First-principles data

At the DFT-LDA level, Pb2NiF6 (P-3) (on the lattice of Sn2NiF6) shows a maximum spin magnetic moment on a single atom of 1.618 μ_B.

According to DFT-LDA, KCoO<sub>2</sub> (P4/nmm) (under biaxial strain of -1% in the (001) plane) (remark: not the ground state) has a maximum spin magnetic moment on a single atom of 2.834 μ_B.

According to r2SCAN+rVV10, CoC<sub>2</sub>N<sub>2</sub>S<sub>2</sub> (C2/m) has a maximum spin magnetic moment on a single atom of 2.476 μ_B. In experiments on it, the ordered moment is 3.018 μB (for Co, 1.5 K, powder neutron diffraction).

According to r2SCAN+rVV10, Cd2Mn3SSe4 (R3m) (on the lattice of Cd2Zn3SSe4) has a maximum spin magnetic moment on a single atom of 4.468 μ_B.

At the hybrid DFT (HSE06) level, CuCd<sub>2</sub>As<sub>2</sub>O<sub>8</sub> (P-1) shows a maximum spin magnetic moment on a single atom of 0.741 μ_B.

At the HSEsol level, Ba<sub>2</sub>OsInO<sub>6</sub> (Fm-3m) (remark: not the ground state) shows a maximum spin magnetic moment on a single atom of 1.625 μ_B.

According to PBEsol+SOC, K<sub>2</sub>CrOCl<sub>5</sub> (Cm) has a maximum spin magnetic moment on a single atom of 1.072 μ_B and a highest atom-resolved orbital moment m<sub>L</sub> in absolute value of 0.014 μ_B.

At the DFT-LDA level, GeCu<sub>2</sub>O<sub>4</sub> (C2/c) shows a maximum spin magnetic moment on a single atom of 0.000 μ_B. When GeCu2O4 (I41/amd) is measured, the ordered moment is 0.89 μB (for Cu, 2 K, neutron powder diffraction).

At the DFT (r2SCAN) level, CdNiC<sub>2</sub>O<sub>6</sub> (R-3) (under biaxial strain of -2% in the (0001) plane) shows a maximum spin magnetic moment on a single atom of 1.706 μ_B, an E<sub>strained</sub> − E<sub>unstrained</sub> of 6.262 meV atom⁻¹ and a mean biaxial stress (tension positive) of -4.970 GPa.

According to LDA+U, SrCoF<sub>6</sub> (R-3m) has a maximum spin magnetic moment on a single atom of 3.466 μ_B.

According to DFT (PBEsol), SrVF6 (R-3m) has a maximum spin magnetic moment on a single atom of 0.815 μ_B.

According to B1WC, NiWO<sub>4</sub> (P2/c) (remark: not the ground state) has a maximum spin magnetic moment on a single atom of 1.687 μ_B. As measured, NiWO4 (P2/c) has an ordered moment of 2.25 μB (single crystal, for Ni, single-crystal neutron diffraction).